{"formula": "TaTe2", "sg": "R-3m", "case": "+3% uniaxial strain along [11-20], other dimensions held", "xc": "PBE+D3(BJ)", "mean nearest-neighbour (NN) spacing [Å]": 2.790, "shortest Te–neighbor distance in the first coordination shell [Å]": 2.790, "longest Te bond length in the first coordination shell [Å]": 2.802}
{"formula": "rhombohedral YTaAg₂Cu₈ intermetallic", "sg": "R3m", "case": "ε_biax = -1% in the (0001) plane", "xc": "SevenNet-l3i5 (machine-learned potential)", "elastic strain energy [meV atom⁻¹]": 1.740, "avg. in-plane stress (+ = tension) [GPa]": -1.971}
{"formula": "trigonal RbAu₃AsI", "sg": "P3m1", "xc": "PBEsol", "theoretical energy gap [eV]": 0.2}
{"formula": "rutile germanium dioxide", "sg": "P4₂/mnm", "case": "under an applied pressure of 3 GPa", "lab value": "GeO2 (rutile, P42/mnm) at ambient pressure: highest zone-centre phonon = 870 cm⁻¹ (single crystal, B2g, Raman)", "xc": "PET-MAD-S 1.6 (machine-learned potential)", "remark": "without LO-TO splitting", "highest phonon wavenumber at q = 0 (without LO–TO splitting) [cm-1]": 858}
{"formula": "tetragonal ordered Sc₀.₇₅Al₀.₂₅N", "sg": "I4/mmm", "case": "ε_biax = -0.5% in the (001) plane", "xc": "PBE", "theoretical minimum direct band gap [eV]": 0.357}
{"formula": "cubic CaLaRu₂O₆ (calcium lanthanum ruthenium oxide)", "sg": "Fm3̄m", "xc": "r2SCAN", "average volume per atom [A^3/atom]": 12}
{"formula": "tetragonal cupric oxide", "sg": "P4₂/mnm", "lab value": "CuO (C2/c): volume = 9.85 Å³/atom (diffraction)", "xc": "PET-OMat-S (machine-learned potential)", "average volume per atom [A^3/atom]": 12}
{"formula": "tetragonal CsLaMoO₅ (cesium lanthanum molybdenum oxide)", "sg": "P4/nmm", "xc": "PBEsol", "average volume per atom [A^3/atom]": 19}
{"formula": "monoclinic ordered Mg₀.₂₅Zn₀.₇₅Se", "sg": "Cm", "xc": "PBE", "lowest q = 0 optical phonon frequency ν_opt (minus sign if imaginary) [cm-1]": 50.52}
{"formula": "B2 YAu", "xc": "PBE", "remark": "without LO-TO splitting", "highest phonon wavenumber at q = 0 (without LO–TO splitting) [cm-1]": 97}
{"formula": "monoclinic ordered Na₀.₅Li₀.₅VO₃", "sg": "C2/c", "case": "ε_biax = +1% in the (001) plane", "xc": "PBEsol", "longest V bond length in the first coordination shell [Å]": 1.789, "out-of-plane strain ε_⊥ for the (001) orientation [%]": -0.429}
{"formula": "monoclinic ordered W₀.₂₅Mo₀.₇₅SeTe", "sg": "Pm", "xc": "rev-vdW-DF2", "hole conductivity effective mass (directional harmonic mean) [m₀]": 1.579}
{"formula": "InGa3N3Sb", "sg": "Pmm2", "xc": "PET-OMat-S (machine-learned potential)", "bulk modulus B_0 [GPa]": 99}
{"formula": "W2SSe3", "case": "sheet, +1% uniaxial strain in its plane, at right angles to a shortest lattice vector", "xc": "HSE06@PBE", "theoretical minimum direct band gap [eV]": 2.035}
{"formula": "W2GeSiO8", "sg": "C2/m", "xc": "r2SCAN", "ΔE_f [eV atom⁻¹]": -2.1}
{"formula": "half-Heusler titanium nickel tin", "case": "ε_biax = +1.5% in the (001) plane", "lab value": "unstrained TiNiSn (F-43m): highest zone-centre phonon = 255 cm⁻¹ (Raman spectroscopy)", "xc": "PBE", "remark": "without LO-TO splitting", "highest phonon wavenumber at q = 0 (without LO–TO splitting) [cm-1]": 239}
{"formula": "orthorhombic CoNi₃Si₈ (cobalt nickel silicide)", "sg": "Pmmm", "case": "ε_biax = +2% in the (001) plane, all other strains zero", "xc": "PET-MAD-S 1.6 (machine-learned potential)", "remark": "without LO-TO splitting", "highest phonon wavenumber at q = 0 (without LO–TO splitting) [cm-1]": 387}
{"formula": "SiO2", "sg": "I4/mmm", "case": "at 3 GPa", "lab value": "SiO2 (amorphous): electron mass = 0.5 m_e (film, tunnelling effective mass, thermally grown thin oxide, Fowler-Nordheim tunnelling)", "xc": "r2SCAN", "average electron effective mass [m₀]": 0.62}
{"formula": "monoclinic CuInW₂O₈ (copper indium tungsten oxide)", "sg": "P2", "case": "-2% axial strain in the [001] direction", "lab value": "unstrained CuInW2O8 (C2/c): volume = 11.68 Å³/atom (diffraction)", "xc": "PET-OMAD-S+D3(BJ) (machine-learned potential)", "average volume per atom [A^3/atom]": 11}
{"formula": "2H-AgNiO2", "sg": "P63/mmc", "lab value": "AgNiO2 (R-3m): volume = 11.45 Å³/atom (diffraction)", "xc": "LDA", "average volume per atom [A^3/atom]": 11}
{"formula": "ordered InSe₀.₅S₀.₅", "case": "freestanding sheet", "xc": "HSE06", "theoretical minimum direct band gap [eV]": 3.033}
{"formula": "triclinic SnGe₂Te₃", "sg": "P1", "xc": "HSE06", "theoretical energy gap [eV]": 0.5}
{"formula": "CuAu-ordered GaP₀.₅As₀.₅", "case": "ε_biax = -1% in the (001) plane", "xc": "SevenNet-0 (machine-learned potential)", "elastic strain energy [meV atom⁻¹]": 1.295, "avg. in-plane stress (+ = tension) [GPa]": -0.937}
{"formula": "NbMo3Se8", "sg": "Pmm2", "case": "+1.5% uniaxial strain along [001]", "xc": "GFN1-xTB (tight binding)", "remark": "doubtful: it relaxed to a cell whose proportions differ from the given one's by over 8%", "average volume per atom [A^3/atom]": 19}
{"formula": "tetragonal ordered PbZr₀.₅Ti₀.₅O₃", "sg": "P4mm", "case": "ε_biax = -3% in the (100) plane", "xc": "PET-MAD-S 1.6+D3(BJ) (machine-learned potential)", "average volume per atom [A^3/atom]": 13}
{"formula": "monoclinic Zr₂TiPdSi₄ (zirconium titanium palladium silicide)", "sg": "Pm", "case": "ε_biax = -3.6% in the (001) plane, all other strains zero", "xc": "PBEsol", "density of states within about 0.2 eV of the Fermi energy [states/eV per atom]": 0.574}
{"formula": "orthorhombic CoNi₂B₃ (cobalt nickel boride)", "sg": "Cmcm", "xc": "LDA", "remark": "doubtful: it includes the strain energy of another functional's geometry", "E − E(Amm2 ordering) [meV atom⁻¹]": 0.868}
{"formula": "Ti2SiGe3", "sg": "P3m1", "case": "on the lattice of Sn2SiGe3", "xc": "optB88-vdW", "density of states within about 0.4 eV of the Fermi energy [states/eV per atom]": 0.614}
{"formula": "orthorhombic TiTa₂Si₆ (titanium tantalum silicide)", "sg": "C222", "xc": "PBEsol", "average volume per atom [A^3/atom]": 14}
{"formula": "Co4GaGe3", "sg": "Pmc21", "case": "at 6 GPa", "xc": "PBE", "density of states within about 0.4 eV of the Fermi energy [states/eV per atom]": 0.789}
{"formula": "Co2NiCu", "sg": "R3m", "xc": "MACE-MPA-0 (machine-learned potential)", "Hill shear modulus [GPa]": 87.00, "Hill-averaged Young's modulus [GPa]": 224.7, "elastic stiffness coefficient c11 [GPa]": 326.4, "elastic stiffness coefficient c12 [GPa]": 125.7, "elastic stiffness coefficient c13 [GPa]": 95.12, "elastic stiffness coefficient c33 [GPa]": 330.3}
{"formula": "bct tin", "sg": "I4/mmm", "lab value": "volume = 29.51 Å³/atom (diffraction)", "xc": "PBEsol", "average volume per atom [A^3/atom]": 26}